DFT results

DFT-r2SCAN predicts that Ga3In2N4Sb (Imm2) has a lowest optical phonon at the zone centre (negative if imaginary) of 36.71 cm⁻¹.

TPSS gives ZrNbAlC (P3̄m1) a volume of 15.9 Å³/atom.

GAM gives LiTiTe₂ (P3̄m1) a density of states within about 0.2 eV of the Fermi level of 0.529 states/eV per atom, a mean Fermi velocity of 1.198 10⁵ m/s, a spin polarisation near the Fermi level of 99.45 % and a largest spin moment on one atom of 1.002 μB.

DFT-PBEsol predicts that Na3CdF6 (R3) has a shear modulus (Hill average) of 15.06 GPa, a Young's modulus (Hill average) of 40.24 GPa, an elastic constant C11 of 65.17 GPa, an elastic constant C12 of 37.42 GPa, an elastic constant C13 of 29.91 GPa and an elastic constant C33 of 49.26 GPa.

As measured, MgTiO3 (R-3) has a volume of 10.26 Å³/atom (diffraction). rigid-ion Morse (force field) predicts that geikielite (MgTiO3) (R-3) has a volume of 10.6 Å³/atom.

DFT-PBEsol gives Na₄AuIBrCl (P2/m) (ε = +1.6% along [001], all other strain components zero) a static dielectric constant of 8.0.

DFT-HSE06 predicts that ruthenium oxide (P4₂/mnm) has a density of states within about 0.2 eV of the Fermi level of 0.181 states/eV per atom.

DFT-r2SCAN gives NbAl₅ (P6₃22) a phonon-limited resistivity at 300 K of 61.5 μΩ cm.

DFT (LDA) gives MoZnB₄ (Immm) a density of states within about 0.2 eV of the Fermi level of 0.308 states/eV per atom.

DFT-PBEsol gives Cs₂SeI₄ (I4/mmm) ((001)-plane biaxial strain: -3%) a static dielectric constant of 7.7.

SCAN predicts that BaAgAl₂Si (Imm2) (remark: doubtful: it includes the strain energy of another functional's geometry) has a formation energy of -0.32 eV/atom.

DFT-PBEsol predicts that LaY₃Ni₄ (Cm) has a density of states within about 0.4 eV of the Fermi level of 0.764 states/eV per atom, a shear modulus (Hill average) of 24.56 GPa, a Young's modulus (Hill average) of 66.67 GPa, a highest zone-centre vibration of the computed cell of 178.5 cm⁻¹, an energy of mixing from LaNi and YNi in the Cmcm structure of 6.290 meV/atom and a Poisson's ratio (Hill average) of 0.357.

As measured, CuBr (F-43m) has a formation enthalpy of -25 kcal/mol, or -0.542 eV/atom (298 K). DFT-r2SCAN predicts that gamma-CuBr (F-43m) has a formation energy of -0.42 eV/atom.

DFT-PBEsol gives Cd₄HgS₄Te (I4̄m2) (remark: doubtful: the gap is so narrow that the bands may be inverted) a hole mass (harmonic mean over directions) of 0.127 m_e.

DFT-r2SCAN gives Ba4Tl3InP4 (Cm) (remark: doubtful) a mean electronic relative permittivity of 11.14 and a long-wavelength refractive index (mean over directions) of 3.338.

MACE-MPA-0 (machine-learned potential) gives GaPbO₃ (P3̄1m) (with the lattice vectors of AlPbO₃) a lowest optical phonon at the zone centre (negative if imaginary) of -100.2 cm⁻¹.

In the lab, unstrained FeV (Pm-3m) shows an ordered moment of 0.9 μB (for Fe, ordered alloy, sublattice average, slight atomic disorder, neutron diffraction). DFT-r2SCAN gives FeV (Pm3̄m) ((001) in-plane biaxial strain of -3%, no out-of-plane cell relaxation) (remark: doubtful) a density of states within about 0.2 eV of the Fermi level of 0.895 states/eV per atom, a mean Fermi velocity of 3.636 10⁵ m/s, a spin polarisation near the Fermi level of 39.66 %, a largest spin moment on one atom of 2.131 μB, an energy relative to the unstrained cell of 18.50 meV/atom and a mean in-plane stress, positive in tension of -8.660 GPa.

optB88-vdW predicts that Ca2CoO3 (P-3m1) (on the lattice of Ca2MnO3) has a theoretical band gap of 0.22 eV.

optPBE-vdW gives GaSiS (R3̄m) a volume of 22.4 Å³/atom.

DFT-HSE06 predicts that Co2FeSi (Fm-3m) (+2.25% biaxial strain in the (001) plane) has a lowest optical phonon at the zone centre (negative if imaginary) of 234.5 cm⁻¹.

DFT-r2SCAN predicts that Cd₆Se₅Te (P3m1) (remark: without LO-TO splitting) has a highest zone-center phonon frequency of 198 cm-1.

DFT-HSE06 predicts that HfNb₂ (P6̄m2) has an elastic constant C13 of 85.54 GPa, an elastic constant C33 of 301.9 GPa, an elastic constant C44 of 7.99 GPa and a Poisson's ratio (Hill average) of 0.408.

DFT-r2SCAN gives K2AuBr4 (P4/mmm) a formation energy of -1.33 eV/atom.

DFT-PBEsol predicts that AgCuMgSnTe₄ (I4̄) (-2% strain applied along the [001] axis) has an energy relative to the unstrained cell of 0.993 meV/atom and a uniaxial stress, positive in tension of -0.505 GPa.